DFT results

## LaPt3B [P6/mmm]
r²SCAN+rVV10 results
density of states N(E) averaged over approximately E_F ± 0.2 eV: 0.388 states/eV per atom

## MnHfO2Br2 [Cmm2]
LDA+U results
calculated band gap E_g: 2.68 eV

## La2RuInO6 [Fm-3m]
LDA results
cell volume per atom: 12.7 Å³ per atom

## Ni2Cu3 [C2/m], +1.5% biaxial (100) strain at constant perpendicular cell length
GGA-PBEsol results
mean in-plane normal stress in the tension-positive convention: 6.125 GPa

## Na2SiO3 [Cmc21]
GGA-PBEsol results
E_f: -2.41 eV/atom
observed: formation enthalpy -1600 kJ/mol (298 K, Kubaschewski's thermochemical tables)

## CdHgCu2S4 [P3m1]
r²SCAN results
E_f: -0.33 eV/atom

## alpha-CdSO4 [Pmn21]
GGA-PBE results
remark: doubtful
hole effective mass (harmonic mean over directions): 6.798 m0

## WMoS3Se [P3m1], biaxial ε_∥ = +0.8%, (0001) plane
PBE+D3(BJ) results
lattice parameter a: 3.208 Å
unit-cell parameter c: 24.44 Å
density: 6.935 g/cm³
average nearest-neighbor distance ⟨d_NN⟩: 2.431 Å
minimum first-shell coordination distance d_min of W: 2.411 Å
largest W–ligand distance in the first coordination shell: 2.531 Å

## BiSbTe3, sheet, -0.5% biaxial strain in its plane
GLLB-SC results
calculated minimum direct band gap: 1.656 eV

## Ga2AlPAs2 [P3m1], -0.5% biaxial strain in the (0001) plane
GGA-PBE results
remark: doubtful
one-third of the trace of the high-frequency dielectric tensor: 11.40

## InAl3O6 [Cm]
HSE06@PBE results
calculated band gap E_g: 4.98 eV

## Mo4S3Te5 [Pm]
r²SCAN+D3(BJ) results
density of states N(E) averaged over approximately E_F ± 0.4 eV: 0.295 states/eV per atom

## L11 CuPt [R-3m]
LDA results
density of states N(E) averaged over approximately E_F ± 0.2 eV: 0.439 states/eV per atom
average electron speed at the Fermi level: 7.207 10⁵ m/s

## Si2GeN4 [P1]
GGA-PBEsol results
ε_s: 8.7

## HfTi3O8 [Cmmm], biaxial ε_∥ = -1.5%, (100) plane
GFN1-xTB (tight binding) results
cell volume per atom: 9.5 Å³ per atom

## Sn4SSe2Te [Pm]
rev-vdW-DF2 results
cell volume per atom: 28.0 Å³ per atom

## Zr5CN4 [R-3m]
PET-OMat-S (machine-learned potential) results
C44: 153.8 GPa

## In6TeSSe4, sheet, +1.6% uniaxial strain in its plane, at right angles to a shortest lattice vector
GGA-PBEsol results
remark: doubtful
electron affinity χ: 4.29 eV

## CoAg [P-6m2], [1-100] axis strained uniaxially by -3.6%
r²SCAN+rVV10 results
density of states N(E) averaged over approximately E_F ± 0.2 eV: 0.504 states/eV per atom
average electron speed at the Fermi level: 5.583 10⁵ m/s
spin polarization near E_F: -48.37 %
largest atomic spin magnetic moment: 1.995 μ_B

## NiAl7 [P-6m2]
BLYP results
cell volume per atom: 16.8 Å³ per atom

## ZrCo6Ge6 [P6/mmm], biaxial ε_∥ = +1%, (0001) plane
GGA-PBE results
strain along the (0001) plane normal: -0.533 %

## AsI3 [P-31m]
PET-OMat-S+D3(BJ) (machine-learned potential) results
E_f: -0.52 eV/atom
observed: AsI3 (D0_5, trigonal, R-3): formation enthalpy -58.2 kJ/mol (298 K)

## Mg3SbBi [P3m1], biaxial ε_∥ = +1.6%, (0001) plane
r²SCAN results
remark: without LO-TO splitting
highest Γ-point phonon frequency: 241 1/cm

## CoPtNi2Si4 [Pm]
PET-OMat-S (machine-learned potential) results
Hill shear modulus: 72.77 GPa
E_VRH: 191.6 GPa
ν_VRH: 0.316
speed of sound (longitudinal, polycrystalline): 5.894 km s⁻¹
shear sound speed (polycrystalline): 3.055 km s⁻¹
Debye characteristic temperature from elastic data: 434.3 K

## In6GaSb [P-6m2]
GGA-PBE results
calculated band gap E_g: 0.00 eV

## GaAlAsSb [P3m1], under 1.5 GPa pressure
GGA-PBEsol results
lowest zone-centre optic mode frequency (negative when imaginary): 43.53 1/cm

## Ti3Co3Ge2Si [P-6], biaxial ε_∥ = -2%, (0001) plane
SCAN results
density of states N(E) averaged over approximately E_F ± 0.2 eV: 0.588 states/eV per atom

## In6PAs5 [P3m1]
PET-OMAD-S (machine-learned potential) results
lowest zone-centre optic mode frequency (negative when imaginary): 27.90 1/cm

## rutile WO2, biaxial ε_∥ = +1.5%, (001) plane
LDA results
lattice parameter a: 5.012 Å
unit-cell parameter c: 2.643 Å
density: 10.80 g/cm³
average nearest-neighbor distance ⟨d_NN⟩: 1.981 Å
minimum first-shell coordination distance d_min of W: 1.981 Å
largest W–ligand distance in the first coordination shell: 2.047 Å
observed: unstrained WO2 (δ, P21/c): density 10.82 g/cm³ (theoretical (X-ray) density)

## niccolite (NiAs)
r²SCAN results
density of states N(E) averaged over approximately E_F ± 0.2 eV: 0.524 states/eV per atom
average electron speed at the Fermi level: 5.739 10⁵ m/s

## SiGe [R-3m], biaxial ε_∥ = -0.75%, (0001) plane
GGA-PBEsol results
cell volume per atom: 21.2 Å³ per atom

## MnPd [Pm-3m]
GGA-PBE results
remark: not the ground state
magnetic moment: 2.26 μ_B/atom